DFT results

With r2SCAN+D4, we obtain for a (11-20)-oriented surface of MgS2 (R-3m) (d_slab = 3.9 Å) a calculated minimum direct energy gap of 2.312 eV.
With HSE, we obtain for a (100)-oriented surface of Hg5S2Se2Te (I-4m2) (d_slab = 6.5 Å) a calculated minimum direct energy gap of 1.252 eV.
Experimentally, bulk Mo0.8W0.2Se2 (alloy, P63/mmc) has a smallest direct gap of 1.55 eV (single crystal, 300 K, A exciton transition energy, exciton binding not added, piezoreflectance). Calculations on a sheet of WMo4Se10 (Cm) (2 layers) with r2SCAN+SOC yield a calculated minimum direct energy gap of 1.379 eV.
Calculations on a (010)-oriented surface of MgLa2PtO6 (P21/c) (d_slab = 5.6 Å) with r2SCAN+D3(BJ)-ATM yield a calculated minimum direct energy gap of 0.726 eV.
With r²SCAN, we obtain for a (11-20)-oriented surface of KRhSe2 (R3m) (d_slab = 7.7 Å) a calculated minimum direct energy gap of 0.606 eV.
Measurements on MoTe2 (P63/mmc) find a smallest direct gap of 1.06 eV (spectroscopic ellipsometry). Calculations on molybdenum ditelluride (P-6m2) with TASK yield a calculated minimum direct energy gap of 1.140 eV.
Calculations on a (11-20)-oriented surface of Mg4CdTe5 (R3m) (d_slab = 4.6 Å) with HSE yield a calculated minimum direct energy gap of 3.463 eV.
With HSE06+D3, we obtain for a sheet of Hf3Zr2S8Te2 (Cm) (1 layer) a calculated minimum direct energy gap of 0.783 eV.